Computed values

1. hcp cadmium: PET-MAD-S 1.6 (machine-learned potential) (remark: doubtful: it relaxed to a cell whose proportions differ from the given one's by over 8%) cell volume per atom 22.3 A^3/atom; vs experiment: volume = 21.59 Å³/atom (diffraction)
2. monoclinic MgPdTe₄ in P2₁/c, monoclinic, +0.5% equibiaxial strain in (010): DFT (PBEsol) cell volume per atom 26.5 A^3/atom
3. orthorhombic HfZrTi₂S₈ in Cmm2, orthorhombic, -1% equibiaxial strain in (001): MACE-MPA-0 (machine-learned potential) cell volume per atom 21.0 A^3/atom
4. monoclinic In₂GaAlP₄ in Cm, monoclinic: r2SCAN meta-GGA cell volume per atom 22.8 A^3/atom